ordered ZrIn0.5Al0.375Ga0.125 [I4/mmm] by vdW-DF2 → N(E) within ~0.4 eV of E_F 0.641 states/eV per atom
NbS2 [R-3m] by rVV10 → cell volume per atom 20 Å³ per atom
Mg2TiSiN4 [Pmn2_1] by TM → cell volume per atom 11 Å³ per atom
ordered Mg0.25Cd0.75Te [I-42m], biaxial ε_∥ = -1.5%, (110) plane by PET-OMat-S (machine-learned potential) → cell volume per atom 35 Å³ per atom
Ag3TeSe4 [Cmmm], uniaxial strain ε = +0.5% along [001] by PET-OMat-S (machine-learned potential) (remark: doubtful: the cells may differ in a second way, such as a distortion that only some of them made, so their differences needn't come from the stated change) → cell volume per atom 23 Å³ per atom
RbZnInCl6 [P312] by r2SCAN → incompressibility 20 GPa
CuFe2Se4 [C2/m] by HSE06 → ΔE_f -0.3 eV atom⁻¹
V2WMn2 [R-3m] by LAK → N(E) within ~0.2 eV of E_F 0.762 states/eV per atom
Ba2ZnMoO6 [Fm-3m] by AM05 → calculated E_g^dir 2.476 eV
chromium(III) oxide chloride, 2D sheet, in-plane uniaxial ε = +1%, ⊥ shortest lattice translation, other dimensions kept constant by PBEsol → largest local magnetic moment (spin contribution) 2.406 Bohr magnetons, energy difference ΔE with respect to the unstrained lattice 1.112 meV atom⁻¹, in-plane uniaxial stress (+ tensile, − compressive) 1.828 N/m
Al2Ge2O7 [C2/c] by PBEsol → cell volume per atom 12 Å³ per atom; vs measured: volume 11.39 Å³/atom (diffraction)
C38H52N2Te2 [P-1] by HISS → calculated band-gap energy 2.4 eV
V3W2Al [P4/mmm] by HSE06 → N(E) within ~0.2 eV of E_F 0.479 states/eV per atom, modulus of rigidity (Hill average) 86.60 GPa, polycrystalline Young's modulus (Hill) 229.7 GPa, stiffness matrix element C11 380.2 GPa, stiffness matrix element C12 169.2 GPa, stiffness matrix element C13 136.5 GPa
Rb2PbSb2 [Ibam] by PBEsol (remark: doubtful: the gap is so narrow that the bands may be inverted) → orientationally averaged effective hole mass (harmonic average) 0.783 m_0
ScMnPd4 [F-43m] by PBEsol → net magnetization 0.8 μB/atom
Y5ScNi2Zn4 [C2/m], biaxial ε_∥ = +1%, (001) plane by HSE06 → N(E) within ~0.4 eV of E_F 0.529 states/eV per atom, energy difference ΔE with respect to the unstrained lattice 1.595 meV atom⁻¹, half-trace of the in-plane stress tensor (compression negative) 1.285 GPa
cesium manganese triiodide [Pm-3m] by r2SCAN → ΔE_f -1.3 eV atom⁻¹
Rh3Co [Pm-3m], uniaxial strain ∥ [110]: +1.5%, transverse dimensions constant by PBEsol → N(E) within ~0.2 eV of E_F 1.510 states/eV per atom, Fermi-surface average of v_F 3.337 10⁵ m/s, electron spin polarization in an energy window around E_F -1.79 %, largest local magnetic moment (spin contribution) 1.830 Bohr magnetons, MCA energy (positive for easy-axis anisotropy) -0.003 meV atom⁻¹, uniaxial magnetocrystalline anisotropy constant K_u (positive for easy axis) -0.035 MJ/m³
VNi [P4/mmm], +1% uniaxial strain along [001], other dimensions held by TM → N(E) within ~0.2 eV of E_F 0.909 states/eV per atom, Fermi-surface average of v_F 3.618 10⁵ m/s, energy difference ΔE with respect to the unstrained lattice 1.118 meV atom⁻¹, applied uniaxial stress (σ > 0 for tension) 3.732 GPa
NiPdIn2 [Pmm2] by GAM → N(E) within ~0.4 eV of E_F 0.441 states/eV per atom
MoPt4Ni4 [I4/mmm] by TM (remark: doubtful: it includes the strain energy of another functional's geometry) → ΔE_f -0.1 eV atom⁻¹
SrSiF [R-3m] by SevenNet-l3i5 (machine-learned potential) → cell volume per atom 20 Å³ per atom
Rb2K2AuBr2Cl [P2/m], +3.6% (001) biaxial strain, out-of-plane dimension fixed by BEEF-vdW → calculated band-gap energy 3.3 eV
SrGaTaO5 [C2/c] by PBEsol → cell volume per atom 14 Å³ per atom
1T-HfS2 [P-3m1], -2% uniaxial strain along [0001] by rev-vdW-DF2 → orientationally averaged effective hole mass (harmonic average) 0.620 m_0, energy difference ΔE with respect to the unstrained lattice 1.416 meV atom⁻¹, applied uniaxial stress (σ > 0 for tension) -0.921 GPa
CFN [P4/nmm] by LDA → electron band mass 0.75 m_0
Zr3GaN [Cmcm], uniaxial strain ε = -2% along [001] by r2SCAN → maximum distance from Ga to its first-shell neighbors 2.934 Å, mean transverse strain ε_trans 0.549 %
SbGaSeTe2 [R3m], at 2 GPa by r2SCAN+D3(BJ) → cell volume per atom 27 Å³ per atom
Rh5Pd [P-3m1] by MACE-MPA-0 (machine-learned potential) → ΔE_f 0.0 eV atom⁻¹
dizinc stannate [I-42d], under 2.5 GPa by r2SCAN → cell volume per atom 12 Å³ per atom
indium orthotantalate [P2_12_12] by HSE06 → cell volume per atom 12 Å³ per atom; vs measured: InTaO4 (P2/c): volume 11.98 Å³/atom (diffraction)
Ge2Bi2S2Te3 [R3m], biaxial ε_∥ = -1.6%, (0001) plane by r2SCAN+rVV10 → lattice parameter a 4.064 Å, cell length c 52.58 Å, mass per unit volume 6.691 g/cm3, avg. NN distance r_NN 2.814 Å, minimum distance from S to its nearest neighbors 2.547 Å, maximum distance from S to its first-shell neighbors 2.716 Å